DFT results

[the study of a defect in DD-RSH-CAM (with r2SCAN+rVV10's lattice and size correction)] beta-germanium diselenide (No. 14), Be interstitial (Beᵢ): defect's donor level by DD-RSH-CAM, below the conduction-band bottom = 1.59 eV, defect's deepest level by DD-RSH-CAM, from the nearer band edge = 1.59 eV
[r²SCAN] SrB₄Se₇ (No. 31): shear modulus = 41 GPa, Young's modulus = 98 GPa
[r2SCAN+rVV10] CaCd₃S₄ (No. 215): shear modulus = 11 GPa, Young's modulus = 31 GPa
[r²SCAN] Ga₄TiO₈ (No. 12), face: (1 1 3): share of the equilibrium shape on {113} = 0.0 %
[a hybrid's calculation of manganese's light (HSE06 ΔSCF on r2SCAN+U's structure, scaled to measurement)] Mg₅CdS₆ (No. 157): energy of Mn²⁺'s emission = 2.206 eV
[r²SCAN] (110) ordered Ga₀.₅Al₀.₅Bi surface (No. 122) (remark: on (110), N next to Al, H to Bi): barrier to splitting adsorbed NH3 in r2SCAN = 1.39 eV, barrier to splitting gaseous NH3 in r2SCAN = 0.11 eV, energy of NH3's fragments side by side in r2SCAN = -0.32 eV, transition-state energy for splitting NH3 in r2SCAN = 0.107 eV
[r²SCAN] LiBaCa₂ (No. 99) (remark: the magnetic order is undecided): largest atomic moment = 0.06 μB, magnetisation = 0.02 T, size of the spin polarisation at Fermi level = 3 %
[r²SCAN] ZnGa₂GeN₄ (No. 121): density = 6.07 g/cm³, energy above competing phases = 6 meV/atom, cohesive energy = 4.23 eV/atom
[RPBE] (210) Rh₂Sn surface (No. 62): adsorption energy of H by RPBE = -0.56 eV, adsorption energy of S by RPBE = -1.66 eV, adsorption energy of H less that of S by RPBE = 1.11 eV
[r²SCAN] Mg3In (R-3m), (20-25) surface: work function = 3.8 eV
[r²SCAN] (112̄) YTi₅N₄ surface (No. 12): work function = 2.9 eV
[r²SCAN] (0001) Ti₄In₂CN surface (No. 164): surface energy = 2.0 J/m²
[r2SCAN+rVV10] LaRuSi₃ (No. 107): bulk modulus = 123 GPa
[PBEsol] Ti₄BeN₂ (No. 63): shear modulus = 137 GPa, Young's modulus = 333 GPa
[the study of doping limits (r2SCAN, against HSE06's band edges)] ZrSnO4 (P2/c): p-type doping limit above the valence-band top = 1.27 eV, n-type doping limit below the conduction-band bottom = 0.49 eV
[r²SCAN] cobalt arsenide (CoAs) (No. 194), (101̄0) surface: surface energy = 1.2 J/m²